NdSb (Fm-3m)
functional: r²SCAN
shear modulus: 36.7 GPa
Young's modulus: 91 GPa

Tl2CrBr4 (Cmce), transition: Curie
functional: r²SCAN+U fit to orders
Curie-Weiss temperature by the fit to orders: 438 K
magnon bandwidth by the fit to orders: 113 meV

Li2AuTaTe4 (I222)
functional: r²SCAN+rVV10
volume: 28.9 Å³/atom

CrSbSe3 (Pnma)
functional: r²SCAN+rVV10
largest atomic moment: 2.91 μB
magnetisation: 0.30 T
lead of parallel spins over the best other order: 2 meV per magnetic atom
measured: net moment 0.6 μB/atom (at 1.8 K, by magnetometry, on a polycrystal)